DFT results

ordered Zr<sub>0.25</sub>Ti<sub>0.75</sub>Si (No. 8) (+2% uniaxial strain along [100]) was studied in vdW-DF-cx, where its volume per atom equals 15.6 Å^3/atom.

Within r²SCAN, TiRuIrAl intermetallic (No. 216) is found to have a volume per atom of 13.9 Å^3/atom.

Within HISS, TiCoPtAl (F222) is found to have a volume per atom of 13.4 Å^3/atom.

Within HSE, PdP<sub>2</sub>O<sub>6</sub> (No. 53) is found to have a volume per atom of 14.2 Å^3/atom. When it is measured, the volume is 13.41 Å³/atom (diffraction).

Within TPSS, Sc<sub>4</sub>Sb<sub>3</sub>Se (No. 221) is found to have a volume per atom of 24.2 Å^3/atom.

RuAl<sub>5</sub> intermetallic (No. 47) was studied in HSE, where its volume per atom equals 15.0 Å^3/atom.

CrB-type yttrium monosilicide (+1.6% uniaxial strain along [100]) was studied in r2SCAN+D3(BJ)-ATM, where its volume per atom equals 21.7 Å^3/atom.

Within rVV10, Bi<sub>2</sub>As<sub>2</sub>STe<sub>5</sub> (No. 160) is found to have a volume per atom of 31.0 Å^3/atom.

Within SCAN+rVV10, SrMg<sub>2</sub>BiSb (strontium magnesium bismuth antimonide) (No. 63) is found to have a volume per atom of 29.6 Å^3/atom.

Within SevenNet-l3i5 (machine-learned potential), TaW<sub>3</sub>N<sub>4</sub> (tantalum tungsten nitride) (No. 35) is found to have a volume per atom of 10.5 Å^3/atom.

AgCN (R3m) was studied in PET-MAD-S 1.6+D3(BJ) (machine-learned potential) (remark: doubtful: it relaxed to a cell whose proportions differ from the given one's by over 8%), where its volume per atom equals 16.7 Å^3/atom.

iodine pentafluoride (No. 36) was studied in HSE06+D3(BJ), where its volume per atom equals 16.9 Å^3/atom. In experiments on IF5 (C2/c), the volume is 15.91 Å³/atom (diffraction).

Within HSE, ZrIr<sub>2</sub>Zn intermetallic (No. 123) is found to have a volume per atom of 15.4 Å^3/atom.

MoAl intermetallic (No. 8) was studied in GGA-PBEsol, where its volume per atom equals 15.0 Å^3/atom.

Within r²SCAN, Hf<sub>3</sub>NbPdIn intermetallic (No. 6) is found to have a volume per atom of 19.7 Å^3/atom.

Within r²SCAN, Cs3Ag2I (P4/mmm) is found to have a volume per atom of 45.9 Å^3/atom.